Simulation summary

Fr4HfTe4 [I-42m], (110) surface, 16.4 Å film
functional: r²SCAN
ionization potential (IP): 4.03 eV

Sr5N2S2 [C2/m, #12], (010) facet, 4.9 Å thick film
functional: LDA
ionization potential (IP): 2.77 eV

Hg2ZnO3 [Cmc21], (100) surface, 5.3 Å film
functional: r²SCAN
ionization potential (IP): 5.46 eV

orthorhombic antiperovskite Ba3GeO, (100) facet, 11.3 Å thick film
functional: HSE06
ionization potential (IP): 1.82 eV

silicon phosphide [R-3m, #166], free-standing 2D crystal, layer number N = 1
functional: vdW-DF2
ionization potential (IP): 6.02 eV

Hg2STe [I-42d, #122], (110) facet, 6.6 Å thick film
functional: r2SCAN+SOC
ionization potential (IP): 5.36 eV

Cd2MgSSe2 [Cmc21, #36], (100) facet, 18.9 Å thick film
functional: r2SCAN+D4
ionization potential (IP): 6.43 eV

Al2InNP2 [I-4m2, #119], (100) facet, 5.6 Å thick film
functional: HISS
ionization potential (IP): 5.19 eV

AlZnPS [R3m, #160], (11-20) facet, 5.7 Å thick film
functional: mTASK
ionization potential (IP): 5.85 eV

alpha-germanium monosulfide, free-standing 2D crystal, layer number N = 1
functional: r2SCAN+rVV10
ionization potential (IP): 5.31 eV
experiment: GeS (orthorhombic layered, Pnma): ionisation energy 5.74 eV (XPS)

HgAg2GeS2Te2 [Fmm2, #42], (110) facet, 12.0 Å thick film
functional: HSE06
ionization potential (IP): 5.88 eV

V2HfO6 [C2/m, #12], (110) facet, 6.5 Å thick film
functional: r²SCAN
ionization potential (IP): 5.23 eV

AgRbS3 [C2/c, #15], (001) facet, 7.0 Å thick film
functional: HISS
ionization potential (IP): 5.24 eV

PdCsBr3 [C2/m, #12], (010) facet, 16.1 Å thick film
functional: rev-vdW-DF2
ionization potential (IP): 6.14 eV

BeGeSb2 [I-42d, #122], (110) facet, 8.2 Å thick film
functional: MS-B86bl
ionization potential (IP): 4.63 eV

NaRbTeBr6 [P312, #149], (11-20) facet, 14.7 Å thick film
functional: GGA-PBEsol
ionization potential (IP): 6.11 eV

Sn2Ge3SeTe4 [R3m, #160], (11-20) facet, 6.4 Å thick film
functional: r²SCAN
ionization potential (IP): 4.96 eV

Sr3P2 [P-3m1], (10-10) surface, 17.6 Å film
functional: HSE06
ionization potential (IP): 3.72 eV

RhCs4O4 [C2/m, #12], (010) facet, 6.6 Å thick film
functional: r2SCAN+D3(BJ)-ATM
ionization potential (IP): 1.91 eV

lithium ozonide [Imm2, #44], (100) facet, 5.4 Å thick film
functional: MS1
ionization potential (IP): 5.79 eV

Cr2FeSe4 [C2/m, #12], (010) facet, 3.6 Å thick film
functional: HSE12
ionization potential (IP): 6.02 eV

strontium orthogermanate [P21/m, #11], (100) facet, 10.8 Å thick film
functional: HSE06
ionization potential (IP): 6.68 eV

Au2CsP [Cmcm, #63], (010) facet, 14.4 Å thick film
functional: HSE06
ionization potential (IP): 3.47 eV

SnCdNaKS4 [I-4, #82], (100) facet, 17.4 Å thick film
functional: r2SCAN+rVV10
ionization potential (IP): 6.41 eV